How well do first-principles methods describe Ba2Ni(OH)6 (P21/c)?

Volume: lab: 10.58 Å³/atom (298 K, diffraction) | calculated: r2SCAN+U 10.55 Å³/atom